Computed values

| Compound | Space group | Case | measured | Functional | Remark | Result |
|---|---|---|---|---|---|---|
| γ-Nb5Si3 | - | (10-12) surface plane | - | r2SCAN | - | surface energy γ 1.98 J/m2 |
| orthorhombic BaRhSn4 | Cmcm, orthorhombic | (041) surface plane | - | r2SCAN | - | surface energy γ 0.56 J/m2 |
| Y3GaS6 | R3 | - | - | AMSET without the carriers' screening of phonons (r²SCAN's bands fitted to HSE06's, with spin-orbit coupling) | - | electron mobility at 600 K (AMSET) 3 cm²/Vs; peak n-type thermoelectric power factor S²σ at 600 K from AMSET 5.9 μW/(cm K²); Seebeck coefficient calculated with AMSET at 600 K and an electron concentration of 10¹⁹ cm⁻³ -497 μV/K; maximum figure of merit zT under electron doping at 600 K using an assumed lattice thermal conductivity 0.31; AMSET electron mobility along the second-best axis at 600 K 3 cm²/Vs; intrinsic electron–polar-phonon scattering rate at 600 K 460.7 per ps |
| CsDyS2 | P63/mmc | - | - | Boltzmann equation in r²SCAN | - | wave-like tunneling fraction of the lattice thermal conductivity at 300 K from the Boltzmann transport equation with r2SCAN 2.00 %; κ_L,max/κ_L,min at 300 K (r2SCAN, BTE) 1.92; lattice contribution to the thermal conductivity along the least conducting axis at 300 K, calculated by solving the BTE with the r²SCAN functional 2.26 W/(m K); average phonon broadening relative to mode frequency at 300 K from the BTE with the r2SCAN functional 1.80 %; r²SCAN-calculated mean κ_ph at 300 K 3.66 W/(m K) |
| tetragonal Cu2GeTe4Zn | I-4, tetragonal | (102) surface plane | - | r²SCAN+rVV10 | - | surface energy γ 0.55 J/m2 |
| orthorhombic BeCsGdTe3 | Cmcm, orthorhombic | - | - | r2SCAN | - | modulus of rigidity (G) 10 GPa; Young's modulus 25 GPa |
| hcp Co | P63/mmc | (20-21) surface | Co (P63/mmc): work function = 5 eV (UPS) | r2SCAN | - | workfunction 4.70 eV |
| Li4Pt3Zn2 | Cccm | - | - | r²SCAN+rVV10, harmonic | - | minimum r2SCAN phonon frequency at cell-doubling zone-boundary points (negative if imaginary) -107 cm^-1; highest Γ-point phonon frequency without LO-TO splitting (r2SCAN) 538 cm^-1; lowest Γ-point optical phonon frequency (r2SCAN, negative if imaginary) -120 cm^-1; highest phonon frequency calculated with r2SCAN 538 cm^-1; softest unstable phonon frequency calculated with the r2SCAN functional (negative, or 0 if there is none) -120 cm^-1 |
| hexagonal CdNZr2 | P6_3/mmc, hexagonal | - | - | r2SCAN | - | modulus of rigidity (G) 77 GPa; Young's modulus 193 GPa |
| Ta3O7F | Cmmm | - | - | r²SCAN with the gap of HSE06, with independent particles | - | maximum principal index of refraction at λ = 633 nm 2.45 |
| spinel ZnGa2O4 | Fd-3m | - | static permittivity = 10.5 (microwave Hakki-Coleman resonator) | r²SCAN0 | - | static k value 9.8 |
| tetragonal AuGa3Nd | I4mm, tetragonal | - | - | isotropic Eliashberg theory in r²SCAN | - | T_c obtained from the isotropic Eliashberg equations with the r²SCAN functional 0.1 K |
| double perovskite Ba2LuO6Ta | - | - | - | r²SCAN+U | - | modulus of rigidity (G) 96.7 GPa; Young's modulus 241 GPa |
| tetragonal Cu2HgNd2 | P4/mbm, tetragonal | - | - | rev-vdW-DF2 | 4f moments left out | magnetic moment 0.00 μB/atom |
| triclinic GeSi7Zr8 | P-1, triclinic | - | - | r²SCAN, Reuss's bound at 300 K | - | bulk modulus (Reuss bound) at 300 K calculated with r²SCAN 141.7 GPa |
| Y3S4 | C2/m | - | - | r²SCAN+rVV10 | - | difference in %R between polarizations (λ = 633 nm) 8 points; average interband ε_2 from 800 to 2500 nm 6.0; volume-normalized absorption cross-section of a small spherical particle in water, averaged over λ = 700–1350 nm 26.8 μm² per μm³; volume-normalized absorption cross-section of a small spherical particle in water, averaged over λ = 400–700 nm 3.4 μm² per μm³ |
| CaSnI4 | C2/m | - | - | HSE06 | - | ΔH_f -1.18 eV per atom |
| monoclinic C3Hf2Ti2 | C2/m, monoclinic | - | - | the Boltzmann equation for a metal (on r²SCAN's electron-phonon coupling, with PBEsol's spin-orbit correction) | - | electron λ_mfp (300 K, r2SCAN, any SOC correction applied) 8.7 nm; r2SCAN electron-phonon resistivity at 300 K, SOC-corrected where applicable 20.83 μΩ·cm; r2SCAN square-wire resistivity ρ (w = 8 nm, T = 300 K, any SOC correction included) 24.3 μΩ·cm; τ_Drude (300 K, r2SCAN, SOC-corrected where applicable) 18.4 fs; resistivity anisotropy ρ_max/ρ_min (r2SCAN, with any spin-orbit correction) 3.32; electrical resistivity due to phonon scattering at 300 K in the direction of highest conductivity (r²SCAN plus any spin-orbit coupling correction) 13.70 μΩ·cm |
| orthorhombic Nb5RhTa6 | Immm, orthorhombic | (123) surface plane | - | r2SCAN | - | surface energy γ 2.47 J/m2 |
| As12Fe4Sr skutterudite | - | - | - | r2SCAN | the magnetic order is undecided | maximum local moment m_max 1.16 Bohr magnetons; saturation magnetisation μ_0M_s 0.00 T; absolute DOS spin polarization at E_F 0.00 % |
| rhombohedral NaO12Ru2Sr7 | R32, rhombohedral | - | - | r2SCAN | - | volume 14.4 Å³/atom |
| monoclinic AuNa2Zn | C2/m, monoclinic | - | - | r2SCAN | - | volume 22.5 Å³/atom |
| PbZrO3 | R-3 | - | PbZrO3 (Pbam): thermal conductivity = 0.0136 W/(cm K) (ceramic, 345.2 K, 74.5% dense, measured in vacuum) | r²SCAN+rVV10 | - | κ_L along a at 300 K (BTE, r2SCAN) 6.51 W/(m K); lattice thermal cond. κ_latt ∥ b (T = 300 K, r2SCAN, Boltzmann eq.) 6.51 W/(m K); phonon thermal conductivity along the c axis at 300 K from r2SCAN Boltzmann transport calculations 1.47 W/(m K); Λ at κ_cum/κ_L = 0.5 (r2SCAN phonon BTE, 300 K) 39.6 nm; average lattice thermal conductivity κ_L at 300 K without isotope scattering (Boltzmann transport equation, r2SCAN) 4.85 W/(m K); four-phonon contribution to the total scattering rate of heat-carrying phonons at 300 K (BTE, r2SCAN) 4.8 % |
| orthorhombic K2S2Se | Cmc2_1, orthorhombic | - | - | r²SCAN+rVV10 | - | static k value 7.5 |